| Formula | Symmetry | System | Method | Remark | Result | experimental value |
|---|---|---|---|---|---|---|
| Sr2ScO3H | I4mm | on the lattice of Sr2AlO3H | TASK | - | computed smallest direct gap 5.729 eV | - |
| PbAl2ZrO6 (lead aluminum zirconium oxide) | P-3m1, No. 164 | - | r2SCAN | - | lattice constant a 3.458 Å; lattice constant c 11.79 Å; density 6.096 g/cm³; mean distance to the nearest neighbour 1.928 Å | - |
| SrGeAs2O8 | C2/m, No. 12 | - | MACE-MPA-0 (machine-learned potential) | - | lowest optical phonon at the zone centre (negative if imaginary) -30.78 cm⁻¹ | - |
| carbon bisulfide | Cmce, No. 64 | at 3 GPa | r²SCAN+D3(BJ) | without LO-TO splitting | highest zone-center phonon frequency 1578 cm⁻¹ | CS2 (Cmce) at ambient pressure: highest zone-centre phonon = 1530 cm⁻¹ (ATR infrared) |
| Bi3YO4Se2 | Amm2, No. 38 | (001)-plane biaxial strain: -0.5% | r²SCAN+rVV10 | - | energy relative to the unstrained cell 0.672 meV/atom; mean in-plane stress, positive in tension -1.169 GPa | - |
| Ti-Cu-Pd compound TiCu2Pd | P4/mmm, No. 123 | - | r2SCAN | - | density 8.517 g/cm³; mean distance to the nearest neighbour 2.648 Å; mean distance from Pd to its 12 nearest neighbours 2.688 Å; mean distance from Cu to its 12 nearest neighbours 2.688 Å | - |
| SbAs3O4F4 | P1, No. 1 | - | r²SCAN+D3(BJ) | - | computed band gap 4.3 eV | - |
| NaSr2AcTe4 (sodium strontium actinium telluride) | P2/m, No. 10 | - | PBEsol | - | volume 36 Å³ per atom | - |